DFT results

DFT-PBEsol gives SrTi2B2O7 (R32) a volume of 15.6 Å³ per atom. DFT-PBEsol predicts that orthorhombic perovskite BaTiO₃ (uniaxial strain ε = +0.75% along [001]) has a volume of 12.9 Å³ per atom. In the lab, unstrained BaTiO3 (Amm2) shows a volume of 12.87 Å³/atom (diffraction).